DFT results

| Crystal | Space group | System | Theory | Remark | Result | expt. |
|---|---|---|---|---|---|---|
| tetragonal GaB₂N₂P | I4̄m2, tetragonal | under biaxial strain of +3.6% in the (001) plane | PBEsol | - | cell parameter a 3.082 Å; cell parameter along the c axis 12.63 Å; ρ 4.160 g cm⁻³; mean nearest-neighbour distance 1.809 Å; shortest center-to-vertex distance in the P coordination polyhedron 1.930 Å; distance from P to its farthest first-shell neighbor 1.930 Å | - |
| tetragonal TiAl₂ | I4/mmm, tetragonal | - | r2SCAN+SOC | - | atomic volume 16 A^3/atom | TiAl2 (Cmmm): volume = 16.09 Å³/atom (diffraction) |
| B2 cobalt aluminide | Pm3̄m, cubic | under biaxial strain of +2.25% in the (111) plane | PET-MAD-S 1.6 (machine-learned potential) | - | atomic volume 12 A^3/atom | - |
| rhombohedral ordered ZnS₀.₅Te₀.₅ | R3m, rhombohedral | under biaxial strain of +0.75% in the (0001) plane | Stillinger-Weber (force field) | - | strain energy 1.681 meV/atom; half-trace of the in-plane stress tensor (compression negative) 1.450 GPa | - |
| trigonal TaHfC₂ | P3̄m1, trigonal | lattice fixed to that of TaNbC₂ | PBEsol | - | resistivity ρ at 300 K 27 μΩ-cm | - |
| zinc-blende InP | F-43m | +1.5% biaxial strain in the (111) plane, other dimensions held | PBEsol+D3(BJ) | - | strain energy 5.690 meV/atom; half-trace of the in-plane stress tensor (compression negative) 2.463 GPa | - |
| HgS | P63/mmc | - | PBEsol | - | heat of formation 0.0 eV/atom | HgS (cinnabar, P3121): formation enthalpy = -13.9 kcal/mol (298 K) |
| cubic lead (Pb) | Fm3̄m, cubic | under 1 GPa | PET-OMAD-S (machine-learned potential) | - | incompressibility 44 GPa | Pb (Fm-3m) at ambient pressure: bulk modulus = 45.8 GPa (cast) |
| tetragonal CaNi₂As₂ | I4/mmm, tetragonal | - | PBEsol | - | ρ 6.362 g cm⁻³; mean nearest-neighbour distance 2.493 Å; cell parameter a 4.036 Å; cell parameter along the c axis 9.847 Å; average Ni-site bond length (4 nearest neighbors) 2.332 Å | a = 4.055, c = 9.921 Å (collapsed-tetragonal ThCr2Si2-type, single crystal, 300 K, single-crystal XRD) |
| zinc selenide (ZnSe) | - | - | PBEsol | - | incompressibility 66 GPa | bulk modulus = 62.4 GPa |
| LiAgGe | P63/mmc | - | LDA | - | near-Fermi-level density of states (DOS, window half-width ≈ 0.2 eV) 0.295 states/eV per atom | - |
| hexagonal Au₂PdSn | P6̄m2, hexagonal | - | MACE-MPA-0 (machine-learned potential) | - | lowest zone-centre optic mode frequency (negative when imaginary) 67.58 cm⁻¹ | - |
| cubic ScNi₂Ga | Fm3̄m, cubic | - | PBEsol | without LO-TO splitting | top zone-centre optical mode 278 cm⁻¹ | - |
| HT-LCO | - | under biaxial strain of +0.75% in the (0001) plane | PET-OMAD-S (machine-learned potential) | without LO-TO splitting | top zone-centre optical mode 589 cm⁻¹ | unstrained LiCoO2 (R-3m): highest zone-centre phonon = 594 cm⁻¹ (powder, Raman mapping) |
| inverse perovskite Sc₃InN | - | - | PET-OMAD-S (machine-learned potential) | - | incompressibility 108 GPa | - |
| B3N2As | I-4m2 | - | PBEsol | - | harmonic average of the effective mass of holes over crystal directions 0.399 mₑ; modulus of rigidity (Hill average) 221.1 GPa; Hill-averaged Young's modulus 515.1 GPa; C11 561.6 GPa; C12 62.13 GPa | - |
| cubic VZn₃ | Pm3̄m, cubic | - | PBEsol | - | atomic volume 13 A^3/atom | volume = 14.24 Å³/atom (diffraction) |
| aluminum nitride (AlN) | - | - | LDA | - | ΘD (elastic) 929.7 K | Debye temperature = 966 K (single crystal, from elastic constants, average of measured single-crystal elastic constants) |
| CdPbSe2 | P-4m2 | - | PBE | - | computed bandgap energy 0.8 eV | - |
| hexagonal KZnP | P6̄m2, hexagonal | - | HSE06@PBE | - | computed bandgap energy 1.7 eV | - |
| AlTiCN | R3m | - | MACE-MPA-0 (machine-learned potential) | - | C44 86.27 GPa; Poisson's ratio (Hill) 0.283; polycrystalline longitudinal sound velocity 9.223 km/s; aggregate shear-wave velocity VS 5.075 km/s; ΘD (elastic) 793.7 K | - |
| rhombohedral B₂PSb | R3m, rhombohedral | uniaxial strain ε = -1.5% along [0001] | PBEsol | - | electron band mass 0.32 mₑ | - |
| tetragonal Ru₂CuAl | I4̄m2, tetragonal | - | AM05 | - | atomic volume 13 A^3/atom | - |
| trigonal CoAgAl₃ | P3m1, trigonal | - | MACE-MPA-0 (machine-learned potential) | - | modulus of rigidity (Hill average) 63.88 GPa; Hill-averaged Young's modulus 163.1 GPa; C11 193.3 GPa; C12 78.36 GPa; C13 76.67 GPa; C33 254.6 GPa | - |